DFT results

When ordered Zr0.5Ti0.5N (#164) (at the lattice parameters of ZrMoN2) is calculated with GGA-PBE, the density of states within about 0.2 eV of the Fermi level is 0.543 states/eV per atom.

When a sheet of TaMoSeTe3 is calculated with GGA-PBEsol, the density of states within about 0.2 eV of the Fermi level is 0.813 states/eV per atom.

We ran SevenNet-0 (machine-learned potential) on Ca2BiNbO6 (#25) and found that its volume is 17.0 Å³ per atom.

When SiGe5P8 (Pm) is calculated with rVV10, the calculated band gap is 0.00 eV.

We ran rev-vdW-DF2 on tantalum arsenide (TaAs) (#109) (remark: without LO-TO splitting) and found that its top optical phonon is 252 cm⁻¹. As measured, it has a highest zone-centre phonon of 260.9 cm⁻¹ (non-centrosymmetric body-centred tetragonal, single crystal, 300 K, polarized Raman scattering).

We ran AM05 on beryllium (Be) (#194) ((0001) plane strained biaxially by -0.8%) (remark: doubtful; without LO-TO splitting) and found that its top optical phonon is 815 cm⁻¹.

We ran GGA-PBEsol on PtOS (#129) and found that its density is 10.86 g/cm³, its mean distance to the nearest neighbour is 2.267 Å, its lattice constant a is 3.579 Å, its lattice constant c is 5.807 Å and its mean distance from the Pt site to its 4 nearest neighbours is 2.262 Å.

We ran PBE+D3(BJ) on zirconium silicon telluride (ZrSiTe) (#129) and found that its volume is 20.5 Å³ per atom. In experiments on it, the volume is 21.66 Å³/atom (295 K, diffraction).

We ran WC on WC-type molybdenum phosphide ((0001) plane strained biaxially by -1%) and found that its volume is 14.0 Å³ per atom. As measured, unstrained MoP (P-6m2) has a volume of 14.35 Å³/atom (diffraction).

When TaWN (#156) is calculated with LAK, the density of states within about 0.2 eV of the Fermi level is 0.595 states/eV per atom and the mean Fermi velocity is 5.993 10⁵ m/s.

When TaWMo4P6 (#25) is calculated with LAK (remark: doubtful: it includes the strain energy of another functional's geometry), the energy of formation is -0.61 eV per atom.

When CaCuP (#194) is calculated with r²SCAN, the volume is 18.4 Å³ per atom.

When WHfSe4 (#31) is calculated with PET-OMat-S (machine-learned potential) (remark: doubtful: it includes the strain energy of another functional's geometry), the energy of formation is -0.74 eV per atom.

When CuAu-ordered Ga0.5In0.5P (ε_biax = +2.4% in the (001) plane, all other strains zero) is calculated with PET-OMat-S (machine-learned potential), the energy relative to the unstrained cell is 11.80 meV/atom and the mean in-plane stress, positive in tension is 3.151 GPa.

When Li5ScN2Te (#123) is calculated with PET-OMat-S (machine-learned potential), the elastic constant C44 is 18.67 GPa.

We ran GGA-PBEsol on Pt2CuAl (#123) (remark: doubtful: it includes the strain energy of another functional's geometry) and found that its energy of formation is -0.69 eV per atom.

When indium monotelluride (InTe) (#194) is calculated with r²SCAN, the volume is 30.6 Å³ per atom. Experiment gives InTe (Fm-3m) a volume of 29.22 Å³/atom (diffraction).

When MgIn (#187) is calculated with GGA-PBE (remark: doubtful), the mean Fermi velocity is 11.43 10⁵ m/s.

We ran HSE06@PBE on silica (SiO2) (#20) and found that its calculated smallest direct gap is 7.516 eV. In the lab, SiO2 (P42/mnm) shows an optical gap of 8.75 eV (single crystal, 290 K, optical absorption threshold).

When BiIn2GaO6 (#146) is calculated with MACE-MPA-0+D3(BJ) (machine-learned potential) (remark: without LO-TO splitting), the top optical phonon is 595 cm⁻¹.

We ran GGA-PBEsol on InGa2AlO6 (#8) (+3% uniaxial deformation along [010]) and found that its lattice constant a is 12.25 Å, its lattice constant b is 3.188 Å, its lattice constant c is 5.907 Å, its density is 5.584 g/cm³, its mean distance to the nearest neighbour is 1.881 Å and its shortest distance from O to its first shell of neighbours is 1.830 Å.

When W3Mo5N8 (P-3m1) is calculated with PET-OMAD-S (machine-learned potential) (remark: doubtful: the cells may differ in a second way, such as a distortion that only some of them made, so their differences needn't come from the stated change), the energy of formation is -0.54 eV per atom.

When CaCu5-type YNi5 is calculated with GGA-PBE, the density is 7.767 g/cm³, the mean distance to the nearest neighbour is 2.495 Å, the lattice constant a is 4.882 Å, the lattice constant c is 3.960 Å and the mean distance from the Ni site to its first shell of neighbours is 2.434 Å. As measured, it has a density of 7.76 g/cm³ (CaCu5 type, X-ray density from lattice constants) and a = 4.891, c = 3.961 Å (CaCu5 type).

When K2LaLuS4 (#12) is calculated with r²SCAN, the hole mass (harmonic mean over directions) is 0.698 m_e.